Computed values

LDA run on Ag2CuAl [P2/m], neutral C interstitial, 32-atom cell finished: electronic DOS in a window of about ±0.4 eV centered on the Fermi energy = 0.279 states/eV per atom
TM run on O2Ru [C2/m], (110) surface, t_film = 9.0 Å (remark: doubtful: it includes the strain energy of another functional's geometry) finished: surface formation energy = 1.9 J m-2
optB88-vdW run on AuCa4N2Sn [Amm2], (010) surface, t_film = 5.2 Å finished: work function Φ = 3.2 eV
r²SCAN run on PtTe [P42/mmc], (101) surface, t_film = 3.4 Å finished: work function Φ = 5.7 eV
GGA-PBEsol run on P3PdSi2 [Imm2], substitutional C impurity at the P site (CP) (next to 2 Pd and 2 Si), site fraction 1/15 (remark: doubtful: the average over energy may be far from the value at the Fermi level itself, and can even change the other way) finished: electronic DOS in a window of about ±0.4 eV centered on the Fermi energy = 0.214 states/eV per atom
GGA-PBEsol run on Co11PbSi4 [Pm-3m] finished: bulk modulus B = 205 GPa
GGA-PBEsol run on F4Fr5H [I4/m], (100) surface, t_film = 9.7 Å finished: surface formation energy = 0.2 J m-2
GGA-PBEsol run on CaMg2Pd9 [P4/mmm], substitutional Pt impurity at the Pd site (PtPd) (site 3 of 4), site fraction 1/18 finished: substitution energy = -0.2 eV
HSE run on NbNiSi2Zr [C2/m], (001) surface, t_film = 8.2 Å finished: work function Φ = 3.4 eV
DD-RSH-CAM run on CaH12O6Cl2 [P321] finished: calculated maximum gap around the Fermi energy = 8.950 eV, calculated highest occupied to lowest unoccupied eigenvalue gap = 8.950 eV
HSE run on CuNiCo6Al4 [I4/mmm] (remark: doubtful: the cell isn't fully relaxed) finished: magnetic moment = 0.7 μB/atom
rMS-RPBEl run on RbGaP [C2/m], (010) surface, 9.9 Å film finished: IP = 2.1 eV
HSE run on Cu3Ni4Zn [I4/mmm], (100) surface, t_film = 4.0 Å (remark: doubtful) finished: electronic DOS in a window of about ±0.2 eV centered on the Fermi energy = 0.207 states/eV per atom
r2SCAN+rVV10 run on Ba2MnO6Po [Fm-3m], (110) surface, t_film = 11.6 Å (remark: not the ground state) finished: conduction band minimum below the vacuum level = 3.8 eV
HSE run on Sr5CaO6 [C2/m] finished: calculated band gap E_g = 4.8 eV
GGA-PBEsol run on CoCu3Ni [Cm] finished: magnetic moment = 0.4 μB/atom
r²SCAN run on La3Ni2N3P2 [I4/mmm], (100) surface, 5.7 Å film finished: work function Φ = 2.5 eV
rev-vdW-DF2 run on Hf3S5Se5Zr2 [Cm] (remark: doubtful) finished: average electron effective mass = 0.49 m_e
GGA-PBEsol run on AuBi2Sn [Pmmn] finished: formation energy per atom = 0.0 eV per atom
HSE run on CaLa3O12Ti4 [Pm], neutral O-site vacancy (VO) (site 2 of 8), simulation box of 40 atoms finished: electronic DOS in a window of about ±0.4 eV centered on the Fermi energy = 0.310 states/eV per atom
r2SCAN+D3(BJ) run on TeZr [P4/nmm] finished: lattice parameter a = 3.776 Å, unit-cell edge length c = 7.042 Å, ρ = 7.238 g/cm^3, average nearest-neighbor distance = 2.937 Å, average layer-to-layer distance = 7.042 Å
LDA run on CsHSe [R3m], neutral H interstitial (H_i), simulation box of 36 atoms finished: calculated maximum gap around the Fermi energy = 2.179 eV, calculated highest occupied to lowest unoccupied eigenvalue gap = 0.041 eV
SevenNet-0 (machine-learned potential) run on Fe5Si3 [P63/mcm], Pd substituting for Fe (15-fold site), 1 in 20 finished: substitution energy = -0.5 eV
PET-OMAD-S (machine-learned potential) run on Mo3Ti [Immm] finished: formation energy per atom = -0.1 eV per atom
r2SCAN+rVV10 run on B2BaFe2O7 [R32], substitutional S impurity at the O site (SO) (2-fold site), site fraction 1/28 (remark: not the ground state) finished: calculated maximum gap around the Fermi energy = 1.588 eV, calculated highest occupied to lowest unoccupied eigenvalue gap = 1.588 eV
r2SCAN+D3(BJ) run on IrO2 [P42/mnm] finished: mean atomic volume = 11 Å^3/atom; vs experiment: volume 10.68 Å³/atom (diffraction)
GGA-PBEsol run on low quartz (O2Si), substitutional Yb impurity at the Si site (YbSi), site fraction 1/9 finished: substitution energy = 3.2 eV
HSE run on K2LiSb [Cmcm] finished: lattice parameter a = 10.57 Å, cell length b = 8.630 Å, unit-cell edge length c = 6.268 Å, ρ = 2.404 g/cm^3, average nearest-neighbor distance = 3.119 Å, average distance from K to its 13 nearest neighbors = 3.873 Å
HISS run on Ga2SSe, substitutional Sb impurity at the Se site (SbSe) in a sheet, site fraction 1/8 finished: calculated maximum gap around the Fermi energy = 1.831 eV, calculated highest occupied to lowest unoccupied eigenvalue gap = 1.162 eV, M_tot per cell = 1 μB, maximum atom-resolved spin moment = 0.287 μB
r²SCAN run on AgCu2Sc3Se6 [P-31m] finished: θ_D^el = 247.0 K
r2SCAN+D3(BJ) run on La2O6VZn [R-3] finished: magnetic moment = 0.1 μB/atom
GFN1-xTB (tight binding) run on AlAsB3NP2 [Pm] finished: bulk modulus B = 138 GPa